First-principles data

With r2SCAN, we obtain for CdMgSSe (space group P3m1) a density of 3.986 g/cc, an average nearest-neighbor distance ⟨d_NN⟩ of 2.522 Å, a lattice constant a of 4.193 Å, a c-axis length of 20.34 Å and a mean Mg-site bond distance (CN = 4) of 2.546 Å. With r2SCAN, we obtain for CrB-type ZrAl (space group Cmcm) a density of 4.998 g/cc, an average nearest-neighbor distance ⟨d_NN⟩ of 2.762 Å, a lattice constant a of 3.374 Å, a b-axis lattice constant of 10.90 Å, a c-axis length of 4.271 Å and a mean Al-site bond distance (CN = 9) of 2.867 Å. Measurements on ZrAl (Cmcm) find a density of 5.022 g/cm³ (X-ray density) and a = 3.353, b = 10.866, c = 4.266 Å (on the paper's own axes).